compound; space group; case; method; remark; result; experiment
Zn2HfO4; Imma, no. 74; -; PET-MAD-S 1.6 (machine-learned potential); -; atomic volume 11.7 A^3/atom; -
ScSb3S6; R-3, no. 148; -; PBEsol; -; E_form -0.65 eV/atom; -
Nb8Ag; I4/mmm, no. 139; -; PET-OMat-S (machine-learned potential); -; "G_VRH 37.07 GPa; VRH-averaged elastic modulus E 103.4 GPa; C11 225.8 GPa; C12 125.7 GPa; C13 133.1 GPa; C33 230.4 GPa"; -
Ca3GaN3; P4/mmm, no. 123; -; r2SCAN; -; "D_calc 3.395 g/cm^3; mean nearest-neighbour (NN) spacing 2.096 Å; lattice parameter a 3.558 Å; cell parameter along the c axis 8.961 Å; Ga-site bond length averaged over the 2 nearest neighbours 1.768 Å"; -
Ti2Co3NiAl6; I4mm; at 6 GPa; PET-OMAD-S (machine-learned potential); -; lowest zone-center optical phonon frequency (negative if imaginary) 157.4 1/cm; -
TiTaCd2; P4/mmm, no. 123; -; PBEsol; -; "C12 75.06 GPa; C13 88.14 GPa; C33 152.3 GPa; C44 90.16 GPa; largest atomic spin magnetic moment 0.718 μ_B; Poisson's ratio (Voigt–Reuss–Hill average) 0.316"; -
La4SnSe3; I4/mmm, no. 139; -; HSE06; without LO-TO splitting; ω_max(Γ) 176 1/cm; -
Sr4Te3; R-3m; +1% uniaxial strain along [11-20]; B3LYP; -; atomic volume 43.0 A^3/atom; -
rock-salt yttrium nitride; -; +0.5% biaxial strain in the (001) plane; PET-OMAD-S (machine-learned potential); -; lowest zone-center optical phonon frequency (negative if imaginary) 217.7 1/cm; -
Ga5AlP4Sb2; Pmm2, no. 25; -1.5% biaxial strain in the (001) plane; HSE06; -; lowest zone-center optical phonon frequency (negative if imaginary) 52.40 1/cm; -
PdAuZn; I4mm; -; HSE06; -; "N(E) within ~0.2 eV of EF 0.277 states/eV per atom; mean carrier speed at the Fermi energy 9.929 10⁵ m/s; G_VRH 30.84 GPa; VRH-averaged elastic modulus E 86.19 GPa; C11 149.6 GPa; C12 135.7 GPa"; -
SiO2 (silica); P21/c, no. 14; -1.6% biaxial strain in the (001) plane; LDA; -; calculated Eg^dir 5.536 eV; unstrained SiO2 (P42/mnm): optical gap 8.75 eV (single crystal, 290 K, optical absorption threshold)
TiSi2O6; P-31m, no. 162; -; MS1; -; atomic volume 8.7 A^3/atom; -
BaCd2O3; P-3m1, no. 164; -; PBEsol+D3; doubtful; directionally averaged hole effective mass (harmonic mean) 1.020 m0; -
Fr2AgGaF6; Fm-3m; +0.75% biaxial strain in the (111) plane; mTASK; -; calculated energy gap 5.03 eV; -
NbNi2Al3; P4/mmm, no. 123; -; GAM; -; "C33 213.1 GPa; C44 138.3 GPa; Poisson's ratio (Voigt–Reuss–Hill average) 0.251; longitudinal acoustic velocity (polycrystalline average) 6.848 km/s; polycrystalline transverse sound velocity 3.950 km/s; Debye temperature (elastic) 548.4 K"; -